DFT results

Experimentally, unstrained Pd2Si2U (I4/mmm) has a volume of 17.67 Å³/atom (diffraction). At the r²SCAN level, Pd2Si2U (I4/mmm) ((001) in-plane biaxial strain of +3.6%) (remark: doubtful: the cells may be in different spin or electronic states, so their differences needn't come from the stated change) shows an atomic volume of 18 A^3/atom.

At the r²SCAN level, BaMoO6P (P312) shows an atomic volume of 14 A^3/atom.

According to PBEsol, HfO6Sr2Ti (P4/mmm) (2.5 GPa) has an atomic volume of 13 A^3/atom.

According to r²SCAN, CoNiP (P4/nmm) ((100) in-plane biaxial strain of -1.5%) has an atomic volume of 11 A^3/atom.